formula, symmetry, case, theory, remark, result, measured
Sb2Te3, "R-3m, #166", -, PBE+D3, doubtful: it includes the strain energy of another functional's geometry, enthalpy of formation -0.1 eV per atom, "formation enthalpy = -56.5 kJ/mol (rhombohedral, 298 K)"
(0001) corundum-type Ga2O3 surface, -, t_film = 6.8 Å, GGA-PBE, -, calculated bandgap 2.9 eV, "bulk Ga2O3 (α, corundum, R-3c): band gap = 5.1 eV"
cinnabar-type HgSe, P3121, "(10-10) surface, 13.5 Å film", HSE06, -, calculated bandgap 1.6 eV, bulk HgSe (F-43m): band gap = 0.0 eV (zero-gap material)
Hf2ZrS4Te2, -, freestanding sheet, GGA-PBEsol, -, electron affinity 5.1 eV, -
CsPbICl2, "P4/mmm, #123", -, rSCAN, doubtful: it includes the strain energy of another functional's geometry, enthalpy of formation -1.6 eV per atom, -
(010) RhPbBi surface, "Ima2, #46", t_film = 10.1 Å, GGA-PBEsol, -, DOS near E_F (about ±0.2 eV) 0.669 states/eV per atom, -
4H-PbI2, -, "freestanding sheet, N = 2 layers", PBE0@PBE, -, valence band maximum below the vacuum level 7.2 eV, -
ZrGeSb, P4/nmm, -, WC, -, DOS near E_F (about ±0.2 eV) 0.347 states/eV per atom, -
WSSe, "R3m, #160", "freestanding sheet, N = 4 layers", LDA, doubtful, work function φ 3.7 eV, -
Mg6GaAl3O12, "Cm, #8", -, GGA-PBE, -, calculated bandgap 3.3 eV, -
GeSiO4, P-421m, "neutral Si-on-Ge antisite, 24-atom cell", B3LYP, -, calculated largest energy gap near the Fermi level 5.294 eV; calculated E_gap (HOMO-LUMO) 5.294 eV, -
Ge4SnSiN8, R3m, "neutral Ge vacancy (4-fold site), 28-atom cell", AM05, "doubtful: the moment doesn't fit the electron count, so bands are partly filled on this k-mesh", net spin magnetisation per cell 0.600 μB; maximum local spin moment 0.370 μB, -
beta-ZrNCl, -, -, PBE+D3(BJ), -, "calculated direct gap E_g,dir 2.140 eV", "smallest direct gap = 3.4 eV (at an unstated temperature, by optical absorption)"
YCo2B2, "I4/mmm, #139", -, GGA-PBE, -, volume per atom 12 Å^3/atom, volume = 11.84 Å³/atom (diffraction)
InAlPSb, R3m, "(11-20) surface, 6.3 Å film", GGA-PBEsol, -, valence band maximum below the vacuum level 4.9 eV, -
Fe8Co5Ni3, "P2/m, #10", -, GGA-PBEsol, -, DOS near E_F (about ±0.4 eV) 0.990 states/eV per atom; spin polarization near E_F -54.55 %; maximum local spin moment 2.656 μB, -